First-principles data

crystal; space group; system; functional; remark; result; measured
KNaAl2Te4; I422; -3% uniaxial strain along [001]; r2SCAN; -; atomic volume 30.6 Å^3/atom; -
orthorhombic Si8Ti3Zr; No. 21; -; revPBE; -; calculated energy gap 0.00 eV; -
trigonal H3Li2Na; No. 164; uniaxial strain ε = -1% along [11-20]; HSE06; -; calculated energy gap 4.81 eV; -
trigonal Al2LaLuO6; No. 164; P = 12 GPa; r2SCAN; -; dilatation ΔV/V -5.921 %; -
monoclinic Ge2O8SiSn; No. 12; uniaxial strain ε = +1% along [001]; PBEsol; -; "mh* (harmonic average over directions) 1.371 m_0; strain energy per atom 0.546 meV/atom; uniaxial stress σ (positive in tension) 2.044 GPa"; -
tetragonal HfO6Pb2Ti; No. 99; -; rSCAN; doubtful: it includes the strain energy of another functional's geometry; formation energy per atom -2.75 eV/atom; -
Br3Cl3V2; -; 2D slab; PBE; doubtful; work function φ 5.79 eV; -
CoAl2O4; Fd-3m; +3.6% biaxial strain in the (001) plane; HSE06; -; calculated energy gap 4.95 eV; CoAl2O4 (Fd-3m): band gap = 3.9 eV (powder, nanostructure, diffuse reflectance)
hexagonal BaPt10Sr; No. 191; -; r2SCAN; -; calculated energy gap 0.00 eV; -
AuNiO2; P-4m2; -; PBEsol; -; atomic volume 11.8 Å^3/atom; -
monoclinic AgCu2Sn; No. 6; -; PET-OMAD-S (machine-learned potential); without LO-TO splitting; ω_max(Γ) 200 cm⁻¹; -
hexagonal MoN2Zr; No. 187; -; SevenNet-l3i5 (machine-learned potential); -; atomic volume 11.3 Å^3/atom; -
NbSSe; -; 2D slab; PBE; -; "unit-cell parameter a 3.411 Å; average nearest-neighbor distance 2.525 Å; thickness d from the bottommost to the topmost atom 3.233 Å; minimum first-shell coordination distance d_min of Nb 2.476 Å; longest center-to-vertex distance in the Nb coordination polyhedron 2.623 Å"; -
tetragonal Cr2F8InLi; No. 97; +2.4% (001) biaxial strain, out-of-plane dimension fixed; LDA+U; -; maximum spin magnetic moment on a single atom 3.785 μB; -
tetragonal Fe3Mn; No. 123; -; MACE-MPA-0 (machine-learned potential); -; atomic volume 11.5 Å^3/atom; -
rhombohedral AgLaSeTe; No. 160; P = 1 GPa; HSE06@PBE; doubtful: the cells may differ in a second way, such as a distortion that only some of them made, so their differences needn't come from the stated change; calculated minimum direct band gap 1.852 eV; -
orthorhombic CoGe6Ni2; No. 71; lattice fixed to that of CoNi2Si6; LDA; -; calculated energy gap 0.00 eV; -
HgPbSe2; -; 2D slab, strained -0.75% along both in-plane axes; PBEsol; -; calculated energy gap 0.44 eV; -
SnPtS4; C2/m; -1.5% biaxial strain in the (001) plane; optB88-vdW; doubtful; mh* (harmonic average over directions) 0.572 m_0; -
rhombohedral Ag2BaPb; No. 166; uniaxial strain ε = -1% along [0001]; PBE; doubtful; strain energy per atom 0.324 meV/atom; -
Bi2BrICl4; -; sheet; PBE; doubtful; ionisation energy 7.25 eV; -
monoclinic BiCo2Mn5O12; No. 12; -; PBE+U; -; atomic volume 10.5 Å^3/atom; -
trigonal Cu6Se5Te; No. 156; (0001)-plane biaxial strain: -1%; PBE; -; atomic volume 20.8 Å^3/atom; -
In5GaN6; Pmm2; -; PBE; -; calculated energy gap 0.00 eV; -
tetragonal LaSbTe; No. 129; -; PET-OMat-S (machine-learned potential); -; atomic volume 31.4 Å^3/atom; -
tetragonal AlAs2In2N; No. 119; -; PET-MAD-S 1.6 (machine-learned potential); -; "Hill-averaged shear modulus GH 36.50 GPa; E_Hill 94.92 GPa; elastic constant C11 141.8 GPa; elastic constant C12 35.43 GPa; elastic constant C13 62.20 GPa; elastic constant C33 110.2 GPa"; -
hexagonal K6S4Zn; No. 186; +1.5% [11-20] uniaxial strain, lateral dimensions fixed; PBEsol; -; "strain energy per atom 0.737 meV/atom; uniaxial stress σ (positive in tension) 0.643 GPa"; -
Au2NiAg; F-43m; -; PBEsol; doubtful; density of states N(E) averaged over approximately EF ± 0.2 eV 0.531 states/eV per atom; -
orthorhombic HgSeSnTe; No. 25; -; PET-MAD-S 1.6 (machine-learned potential); -; atomic volume 29.9 Å^3/atom; -
monoclinic Co2Ni3Si10; No. 12; -; PET-OMat-S (machine-learned potential); -; "Hill-averaged shear modulus GH 47.61 GPa; E_Hill 129.1 GPa"; -
tetragonal AgF2Li; No. 122; -; r2SCAN; -; "orientationally averaged electronic relative permittivity εr,∞ 2.587; n_avg (long-wavelength limit, mean over directions) 1.608"; -
trigonal C2Ge2NbSi3; No. 156; P = 2 GPa; PBEsol; doubtful: the result may have an error that comes from the set-up or the analysis; longest center-to-vertex distance in the Si coordination polyhedron 2.603 Å; -